Compound & Symmetry & System & experimental value & Functional & Result \\
\hline
Ce2HfN2S2 & I4/mmm & - & - & rMS-RPBEl & DOS within ~0.2 eV of EF 1.171 states/eV per atom; spin polarization near EF 97.65 %; maximum spin magnetic moment on a single atom 0.894 μ_B \\
O & Cmcm & started as Cmcm & - & optB88-vdW & cell volume per atom 11 Å3/atom \\
rock-salt cadmium(II) telluride & - & under biaxial strain of +0.75% in the (110) plane & - & GGA-PBEsol & DOS within ~0.2 eV of EF 0.474 states/eV per atom; mean Fermi speed 5.820 10⁵ m/s; E_strained − E_unstrained 0.618 meV per atom; average in-plane stress (tensile positive) 0.591 GPa \\
Cs2BaSrTe2F2 & P4mm & at 3 GPa & - & HSE & cell volume per atom 30 Å3/atom \\
MoAgCl6 & R-3 & ε_[1-100] = -1%, uniaxial & - & HISS & maximum spin magnetic moment on a single atom 0.807 μ_B \\
CoIn3 & P4_2/mnm & - & volume = 20.70 Å³/atom (diffraction) & PET-OMat-S (machine-learned potential) & cell volume per atom 21 Å3/atom \\
CsRb3Pd2H8 & P-4 & 1 GPa & - & DFT-LDA & calculated bandgap 2.9 eV \\
Zr3CrAl2C2 & P3m1 & - & - & SevenNet-0 (machine-learned potential) & stiffness matrix element C44 63.27 GPa; ν (Hill average) 0.318; longitudinal wave velocity of the polycrystalline aggregate 6.028 km/s; S-wave velocity of the polycrystalline material 3.111 km/s; θD from the mean sound velocity 413.9 K \\